Mg2LaTaO6 (R-3, No. 148), -1% biaxial strain in the (0001) plane | HSE06@PBE | theoretical band gap: 6.27 eV
B1 CdS, started as rocksalt | HSE06@PBE | theoretical band gap: 1.13 eV [measured: CdS (hexagonal (greenockite)): band gap 2.42 eV (direct)]
In2GaAlSb4 (R3m, No. 160) | r2SCANh | theoretical band gap: 0.48 eV
Ag2PbSnS4 (C2/m, No. 12), +1.6% uniaxial strain along [100], other dimensions held | PBE+D3 | theoretical band gap: 0.00 eV
SiH (P-3m1) | HSE06@PBE | theoretical band gap: 2.70 eV
LiAgF2 (P4/mmm) | DFT-PBE | theoretical band gap: 0.37 eV
cubic Ba2BiTaO6 | HSE06@PBE | theoretical band gap: 3.77 eV [measured: Ba2BiTaO6 (R-3): band gap 3.2 eV (film, 40 nm, optical absorption)]
SrHfO3 (R3m, No. 160), at 10 GPa | GW (G0W0 from PBE) | theoretical band gap: 5.69 eV [measured: SrHfO3 (cubic perovskite, Pm-3m) at ambient pressure: band gap 6.1 eV]
Ba2FeNbO6 (P4/mmm, No. 123), at 7.5 GPa | HSE03 | theoretical band gap: 0.00 eV
In2GaAl3N6 (P3m1, No. 156) | GW (G0W0 from PBE) | theoretical band gap: 3.01 eV
PtPdCo4 (R-3m, No. 166) | RPBE | theoretical band gap: 0.00 eV
Cu3TaAs2I2 (Cmm2, No. 35), -1.5% biaxial strain in the (010) plane | WC | theoretical band gap: 0.39 eV
ordered Na0.5Li0.5S (P3m1, No. 156), +1.5% biaxial strain in the (0001) plane, other dimensions held | HSE06@PBE | theoretical band gap: 2.29 eV
Cd3F2Br2Cl2 (Fmmm, No. 69), +2% uniaxial strain along [010] | revPBE+D3 | theoretical band gap: 2.12 eV
ordered Zr0.5Ti0.5O2 (C2/m, No. 12), -0.75% biaxial strain in the (010) plane | HSE03 | theoretical band gap: 4.79 eV [measured: unstrained Zr0.5Ti0.5O2 (alloy, Pbcn): band gap 3.65 eV (diffuse reflectance at room temperature)]
MnTa2NbO8 (Imm2, No. 44) | DFT-PBEsol (remark: not the ground state) | theoretical band gap: 0.00 eV
KIn2CAs (P4mm, No. 99), on the lattice of KIn2CP | WC | theoretical band gap: 0.00 eV
Y4AsO4Cl (P2/m) | PBE0@PBE | theoretical band gap: 2.50 eV
LaScAl2O6 (R32, No. 155) | DFT-r2SCAN | theoretical band gap: 4.22 eV
RuCo3 (R-3m), -3% biaxial strain in the (0001) plane, other dimensions held | DFT-PBE | theoretical band gap: 0.00 eV
ordered Cd0.5Zn0.5F2 (Cmmm, No. 65), -1% uniaxial strain along [100] | rSCAN | theoretical band gap: 3.75 eV
alpha-PbO2-type GeO2 (Pbcn) | SCAN | theoretical band gap: 1.91 eV [measured: GeO2 (amorphous): optical gap 5.63 eV]
NbW2Mo3S6Se6 (P-62m, No. 189), +1.5% uniaxial strain along [0001] | rev-vdW-DF2 | theoretical band gap: 0.00 eV
ordered W0.5Mo0.5S2, atomically thin sheet | HSEsol | theoretical band gap: 2.41 eV
Pr2AuO4 (I4/mmm, No. 139) | DFT-PBEsol | theoretical band gap: 0.00 eV
PdAuAg6 (P4/mmm, No. 123), -2.4% biaxial strain in the (001) plane | DFT-PBEsol | theoretical band gap: 0.00 eV
LiNaTa2O6 (R3) | DFT-r2SCAN | theoretical band gap: 3.79 eV
Y (Im-3m, No. 229), at 6 GPa | AM05+SOC | theoretical band gap: 0.00 eV [measured: Y (phase not stated) at ambient pressure: band gap 0 eV (metallic, no gap)]
Ge2BiSbSe5 (R3m, No. 160) | DFT-HSE06 (remark: doubtful: the step to a band edge, which was taken from another method's bands, may not hold here) | theoretical band gap: 0.18 eV
Mg2HfSnO6 (R3, No. 146) | HSE06+D3(BJ) | theoretical band gap: 5.36 eV
MgS (P6_3mc, No. 186), started as P63mc | DFT-HSE06 | theoretical band gap: 4.56 eV
CdHgZn2S4 (P3m1), at 6 GPa | r2SCAN+D3(BJ) | theoretical band gap: 1.25 eV